Within DFT-r2SCAN, AgZn2InS4 (I-42m, #121) (remark: without LO-TO splitting) is found to have a highest Γ-point phonon frequency of 334 cm^-1.

TaW5 (Cmmm, #65) (-2.4% strain applied along the [001] axis) was studied in DFT-r2SCAN, where its volume per atom equals 16.0 Å3/atom.

Within DFT-PBEsol, InN (F-43m) (-1.5% biaxial strain in the (110) plane) is found to have a calculated bandgap of 0.00 eV. When unstrained InN (zincblende, F-43m) is measured, the band gap is 0.61 eV (direct).

ordered LaSb0.5As0.5 (P4/mmm, #123) was studied in DFT-PBEsol, where its calculated bandgap equals 0.00 eV.

Sc2CS (R3m, #160) was studied in DFT-PBEsol (remark: without LO-TO splitting), where its highest Γ-point phonon frequency equals 539 cm^-1.

Within OFR2, Ir7Cu (Fm-3m, #225) (using the Pt7Cu cell parameters) (remark: doubtful) is found to have a DOS within ~0.2 eV of E_F of 1.474 states/eV per atom.

Within DFT-HSE06, Sn2TiSe6 (C2/m, #12) (remark: doubtful: it includes the strain energy of another functional's geometry) is found to have a heat of formation of -0.59 eV per atom.

Within DFT-PBEsol, NaSbO2 (C2/c, #15) (remark: doubtful: it relaxed to a cell whose proportions differ from the given one's by over 8%) is found to have a lowest zone-center optical phonon frequency (negative if imaginary) of 69.65 cm^-1, an average ε_∞ of 4.683 and a mean long-wavelength refractive index of 2.164.

Ba2Fe2Rh2SbAs3 (C2) was studied in DFT-HSE06, where its heat of formation equals -0.46 eV per atom.

thoreaulite (SnTa2O6) was studied in DFT-r2SCAN, where its mean distance d_avg of the 6 nearest atoms from the Ta site equals 2.004 Å.

Within r2SCAN+rVV10, NiGe (Pm-3m, #221) is found to have a volume per atom of 12.5 Å3/atom. In experiments on NiGe (Pnma), the volume is 13.40 Å³/atom (diffraction).

Within DFT-PBEsol, AuPd2In (I4/mmm, #139) is found to have a room-temperature resistivity of 4.0 μΩ-cm.